formula, symmetry, case, method, remark, result, experiment
WC-type niobium nitride, -, -, GGA-PBEsol, -, ρ 8.328 g cm⁻³; mean NN distance 2.216 angstrom; lattice constant a 2.935 angstrom; c 2.857 angstrom; minimum nearest-neighbour distance for Nb 2.216 angstrom, "a = 2.95 Å (WC type, Nb-rich limit of homogeneity range); NbN (fcc, Fm-3m): density = 8.4 g/cm³ (298 K)"
galena (lead sulfide), Fm-3m, uniaxially strained by +3% along [110], GGA-PBE, doubtful: the gap is so narrow that the bands may be crossed or inverted, theoretical electronic band gap 0.11 eV, unstrained PbS (Fm-3m): band gap = 0.42 eV (300 K)
H2CdGeO4, Pm, -2% biaxial strain in the (001) plane, SevenNet-l3i5 (machine-learned potential), -, V/N 9.2 Å³/atom, -
La2Mn2N3Cl3, P-6m2, -, HSE, -, theoretical electronic band gap 0.00 eV, -
Sn2SSe3, P-3m1, uniaxially strained by +2% along [1-100], MACE-MPA-0+D3(BJ) (machine-learned potential), -, V/N 25.1 Å³/atom, -
platinum disulfide (PtS2), P-3m1, -, rev-vdW-DF2, without LO-TO splitting, maximum zone-center phonon frequency (no LO-TO splitting) 329 cm⁻¹, "PtS2 (P-3m1): highest zone-centre phonon = 343 cm⁻¹ (film, Raman)"
thallium (Tl), P63/mmc, -, PET-OMat-S (machine-learned potential), -, V/N 31.5 Å³/atom, "volume = 28.04 Å³/atom (5 K, diffraction)"
InGaAl2Se6, Cm, -, LDA, doubtful, directionally averaged hole effective mass (harmonic mean) 0.662 mₑ, -
aluminum telluride (Al2Te3), R3, applied [1-100]–[0001] shear of +4.5%, GGA-PBE, -, CBM effective mass 0.16 mₑ, -
cadmium metasilicate (CdSiO3), R-3, at 2 GPa, MACE-MPA-0 (machine-learned potential), -, V/N 10.6 Å³/atom, "CdSiO3 (P21/c) at ambient pressure: volume = 12.62 Å³/atom (293 K, diffraction)"
rock-salt tantalum nitride, -, -, r²SCAN, -, theoretical electronic band gap 0.00 eV, "band gap = 0 eV (NaCl type, a metal, no gap)"
TaMo3S8, P-6m2, -, vdW-DF-cx, -, V/N 17.9 Å³/atom, -